At the MACE-MPA-0+D3(BJ) (machine-learned potential) level, ZnSnPBi (space group I212121, #24) (remark: doubtful: it relaxed to a cell whose proportions differ from the given one's by over 8%; without LO-TO splitting) shows a top zone-centre optical mode of 323 cm⁻¹.

According to PET-OMat-S (machine-learned potential), AlIn6Sb5As2 (space group R3m, #160) (remark: without LO-TO splitting) has a top zone-centre optical mode of 333 cm⁻¹.

According to MACE-MPA-0 (machine-learned potential), VGaC2 (space group R3m, #160) (remark: without LO-TO splitting) has a top zone-centre optical mode of 627 cm⁻¹.

At the PET-OMat-S (machine-learned potential) level, L10 PtZn (space group P4/mmm) (+2% biaxial strain in the (001) plane) (remark: without LO-TO splitting) shows a top zone-centre optical mode of 182 cm⁻¹.

At the MACE-MPA-0 (machine-learned potential) level, GeSi3 (space group R3m, #160) (-2.4% biaxial strain in the (0001) plane) (remark: without LO-TO splitting) shows a top zone-centre optical mode of 430 cm⁻¹. Measurements on Si0.75Ge0.25 (diamond-type random alloy, Fd-3m) find a highest zone-centre phonon of 502 cm⁻¹ (film, 300 K, Raman scattering).

At the PET-OMAD-S (machine-learned potential) level, MoV4Nb (space group F-43m, #216) (remark: without LO-TO splitting) shows a top zone-centre optical mode of 405 cm⁻¹.

According to MACE-MPA-0+D3(BJ) (machine-learned potential), GaAgCl4 (space group C2/m, #12) (remark: without LO-TO splitting) has a top zone-centre optical mode of 288 cm⁻¹.

At the PBE+D3(BJ) level, TiPbN2 (space group P3m1, #156) (remark: without LO-TO splitting) shows a top zone-centre optical mode of 759 cm⁻¹.

According to RPBE, hexagonal close-packed Ir (remark: without LO-TO splitting) has a top zone-centre optical mode of 189 cm⁻¹.

At the PET-OMAD-S+D3(BJ) (machine-learned potential) level, MgCd5S6 (space group P3m1) (remark: without LO-TO splitting) shows a top zone-centre optical mode of 375 cm⁻¹.

At the PBE level, ZnLiP (space group F-43m, #216) (remark: without LO-TO splitting) shows a top zone-centre optical mode of 357 cm⁻¹. Experiment gives it a highest zone-centre phonon of 363 cm⁻¹ (Raman scattering).

According to PBE, B4 MgO (remark: without LO-TO splitting) has a top zone-centre optical mode of 522 cm⁻¹. Experimentally, MgO (rocksalt, Fm-3m) has a highest zone-centre phonon of 396.5 cm⁻¹ (single crystal, 295 K, infrared reflectance).

At the MACE-MPA-0 (machine-learned potential) level, Ta2Si3C5 (space group R3m) (remark: without LO-TO splitting) shows a top zone-centre optical mode of 776 cm⁻¹.

At the rigid-ion Morse (force field) level, ZnMgO2 (space group P3m1, #156) (+2.4% biaxial strain in the (0001) plane, other dimensions held) (remark: without LO-TO splitting) shows a top zone-centre optical mode of 600 cm⁻¹.

At the MACE-MPA-0 (machine-learned potential) level, MoTi2NbN4 (space group P4/mmm, #123) (remark: without LO-TO splitting) shows a top zone-centre optical mode of 512 cm⁻¹.

According to PBEsol, In2Ca (space group Fd-3m, #227) (remark: without LO-TO splitting) has a top zone-centre optical mode of 195 cm⁻¹.

At the MACE-MPA-0 (machine-learned potential) level, CdGeSeTe (space group R3m, #160) (remark: without LO-TO splitting) shows a top zone-centre optical mode of 156 cm⁻¹.

According to PBEsol, tetragonal BaTiO3 (space group P4mm) (+2.4% uniaxial strain along [110]) (remark: without LO-TO splitting) has a top zone-centre optical mode of 507 cm⁻¹. Measurements on unstrained BaTiO3 (P4mm) find a highest zone-centre phonon of 515 cm⁻¹ (single crystal, Raman).

At the MACE-MPA-0+D3(BJ) (machine-learned potential) level, MoSSe (space group P-3m1, #164) (-4.5% biaxial strain in the (0001) plane, other dimensions held) (remark: without LO-TO splitting) shows a top zone-centre optical mode of 447 cm⁻¹. As measured, MoSSe (Janus 2H-type monolayer, P3m1) has a highest zone-centre phonon of 441 cm⁻¹ (monolayer, 298 K, Raman).

At the LDA level, AlIn2As2Sb (space group Imm2, #44) (-1% uniaxial strain along [001]) (remark: without LO-TO splitting) shows a top zone-centre optical mode of 331 cm⁻¹.

At the PET-MAD-S 1.6 (machine-learned potential) level, InSc3Y4N8 (space group P2/m, #10) (remark: without LO-TO splitting) shows a top zone-centre optical mode of 604 cm⁻¹.

According to GFN1-xTB (tight binding), hcp Ru (space group P63/mmc, #194) (-1.5% biaxial strain in the (10-10) plane) (remark: without LO-TO splitting) has a top zone-centre optical mode of 232 cm⁻¹.

According to PET-MAD-S 1.6 (machine-learned potential), half-Heusler PtHfGe (remark: without LO-TO splitting) has a top zone-centre optical mode of 190 cm⁻¹.

According to SevenNet-0 (machine-learned potential), Pb2SSe (space group P3m1, #156) (remark: without LO-TO splitting) has a top zone-centre optical mode of 170 cm⁻¹.